| Compound | Symmetry | expt. | Theory | Cell volume per atom [Å³ per atom] |
|---|---|---|---|---|
| RuOI₂ | Immm | - | r2SCAN+rVV10 | 24.4 |
| Cu₂CaSr₂TlO₇ | P4/mmm | - | DFT-r2SCAN | 13.0 |
| C₁₃H₁₂ClN₃O₃ | Cc | - | r2SCAN+rVV10 | 9.6 |
| Ti₂Mn₂CaSr₃O₁₂ | Cmm2 | - | r2SCAN+U | 11.3 |
| Pt₂PdRh₆ | P4₂/mnm | - | DFT-r2SCAN | 14.2 |
| C₁₆H₁₃N₃O | Pc | - | r2SCAN+rVV10 | 9.1 |
| GaRh₆V₅ | Immm | - | DFT-r2SCAN | 13.5 |
| C11H14BCoF4 | Cc | - | r2SCAN+rVV10 | 8.7 |
| C₇H₁₅BF₃N₃O₃S | P1̄ | - | r2SCAN+rVV10 | 9.1 |
| HfNp₂UN₄ | P2/m | - | DFT-r2SCAN | 13.9 |
| TaRhGe | Pnma | - | DFT-r2SCAN | 15.2 |
| Pu₂CeRb₃Te₆ | C2/m | - | r2SCAN+rVV10 | 39.0 |
| CaLa6Y5 | C2/m | - | DFT-r2SCAN | 36.2 |
| Cr₃GaNa₄O₈ | R3̄m | - | r2SCAN+U | 10.2 |
| ZnPd₆Mo | P4/mmm | - | DFT-r2SCAN | 14.7 |
| PbI₂ | P6₃mc | PbI2 (R-3m): volume 41.84 Å³/atom (diffraction) | r2SCAN+rVV10 | 42.4 |